Calculated properties

formula; symmetry; case; method; remark; volume [Å³ per atom]; observed
MoNb₅; Cmmm; -; MACE-MPA-0 (machine-learned potential); -; 18; -
L12-ordered CrPt₃; -; -0.75% (001) biaxial strain; HSE06; -; 15; unstrained CrPt3 (Pm-3m): volume 14.52 Å³/atom (diffraction)
S₃SeTeZn₅; R3m; +3% (101̄0) biaxial strain; r2SCAN; -; 23; -
SiTe₂; Fd3̄m; -; mBEEF; -; 27; -
2H-Ge; -; -1.2% (112̄0) biaxial strain; PBEsol; -; 23; unstrained Ge (Fd-3m): volume 22.63 Å³/atom (diffraction)
MoTa₈W₃; Immm; -; SG4; -; 17; -
SbSeY₂; C2/m; -; HSE06; -; 27; -
Ba₂GeO₄; I4/mmm; -; CHGNet 0.3.0 (machine-learned potential); -; 15; -
Sr2MnO3; Immm; -0.5% uniaxial strain along [010]; PBEsol; -; 14; -
Cl₄Rb₃Tl; I4/mmm; -1.5% (100) biaxial strain; r²SCAN+SOC; -; 34; -
AuH₅Rb₂; I4mm; -; WC; -; 19; -
CHf₂N₄; P3̄m1; +1% strain applied along the [0001] axis; PBEsol; -; 12; -
As₄HgSc₄Se; R3m; -; PBEsol; -; 28; -
GaIn₃Mg₂Pd₆; Cmmm; -; SevenNet-l3i5 (machine-learned potential); doubtful: it relaxed to a cell whose proportions differ from the given one's by over 8%; 17; -
IrMo₃Nb₃Ru; Pmm2; -; HSE06; -; 16; -
AlInSe₆Zn₃; R3; -; optB88-vdW; -; 26; -
MnNi₄Pt; Cmmm; -; HSE06; -; 13; -
AgBaGaSn₂; I4mm; -; optB86b-vdW; -; 26; -
HfInIrRu; F4̄3m; -; LDA; -; 16; -
HgSSe₂Zn₂; Imm2; -; PET-OMat-S+D3(BJ) (machine-learned potential); -; 24; -
AuBa₂ClO₂; R3̄m; -; PBEsol; -; 25; -
AlIn₅N₆; R3; -; PBEsol; -; 15; -
Cd₂HgS₄Zn; R3m; -; HSE06; -; 24; -
CHfTi; Pmn2₁; -; r2SCAN; -; 15; -